Sc5Si3 (P63/mcm): theory against experiment

Formation energy
- calculated, DFT-r2SCAN: -0.81 eV/atom
- calculated, DFT (LDA): -0.827 eV/atom
- calculated, HSE06+D3: -0.918 eV/atom
- calculated, vdW-DF2: -0.622 eV/atom
- calculated, DFT-PBE: -0.771 eV/atom
- calculated, SCAN: -0.801 eV/atom
- calculated, revPBE+D3: -0.873 eV/atom
- calculated, PBE0: -0.827 eV/atom
- calculated, revTPSS: -0.851 eV/atom
- calculated, PET-OMATPES (a learned potential that was trained on r2SCAN), at its own relaxed structure and not DFT's: -0.797 eV/atom
- calculated, PET-OMat (a learned potential that was trained on PBE), at its own relaxed structure and not DFT's: -0.767 eV/atom
- calculated, PET-MAD (a learned potential that was trained on r2SCAN), at its own relaxed structure and not DFT's: -0.828 eV/atom
- calculated, DFT-HSE06: -0.827 eV/atom
- calculated, DFT-PBEsol: -0.82 eV/atom
- measured: -719.1 kJ/mol, or -0.9316 eV/atom (formation enthalpy, solute-solvent drop calorimetry at 1473 K)

Density
- calculated, DFT-PBE: 3.26 g/cm³
- calculated, DFT-PBEsol: 3.36 g/cm³
- calculated, DFT-r2SCAN: 3.27 g/cm³
- calculated, revTPSS: 3.32 g/cm³
- calculated, r2SCAN+rVV10: 3.29 g/cm³
- measured: 3.3 g/cm³ (Mn5Si3 type)

Resistivity at 300 K
- calculated, DFT-r2SCAN: 93 μΩ cm
- calculated, phonons alone in r2SCAN, at 300 K: 94.84 μΩ cm
- measured: 143 μΩ cm (293 K)

Band gap
- calculated, LDA (VWN): 0.00 eV
- calculated, r2SCAN+rVV10: 0.00 eV
- calculated, DFT-PBEsol: 0.00 eV
- calculated, revTPSS: 0.00 eV
- calculated, DFT-PBE: 0.00 eV
- calculated, optB88-vdW: 0.00 eV
- calculated, DFT-r2SCAN: 0.00 eV
- measured: 0 eV (metallic, no gap)

Lattice constant c
- calculated, DFT-PBE: 5.827 Å
- calculated, optB86b-vdW: 5.783 Å
- calculated, BEEF-vdW: 5.802 Å
- calculated, DFT (LDA): 5.689 Å
- calculated, rev-vdW-DF2: 5.787 Å
- calculated, vdW-DF3-opt2: 5.776 Å
- calculated, r2SCANh: 5.827 Å
- calculated, MS2: 5.81 Å
- calculated, DFT-HSE06: 5.826 Å
- calculated, PBE0: 5.815 Å
- calculated, vdW-DF2: 5.932 Å
- calculated, DFT-r2SCAN: 5.835 Å
- calculated, DFT-PBEsol: 5.751 Å
- calculated, revPBE+D3: 5.677 Å
- measured: 5.812 Å (Mn5Si3 type)

Lattice constant a
- calculated, LAK: 7.917 Å
- calculated, r2SCANh: 7.88 Å
- calculated, PBE0: 7.865 Å
- calculated, DFT-r2SCAN: 7.889 Å
- calculated, HSEsol: 7.819 Å
- calculated, vdW-DF3-opt2: 7.85 Å
- calculated, DFT (LDA): 7.754 Å
- calculated, PBE+D3: 7.807 Å
- calculated, optB88-vdW: 7.875 Å
- calculated, DFT-PBE: 7.896 Å
- calculated, r2SCAN0: 7.867 Å
- calculated, DFT-PBEsol: 7.826 Å
- calculated, DFT-HSE06: 7.862 Å
- calculated, SCAN: 7.873 Å
- measured: 7.861 Å (Mn5Si3 type)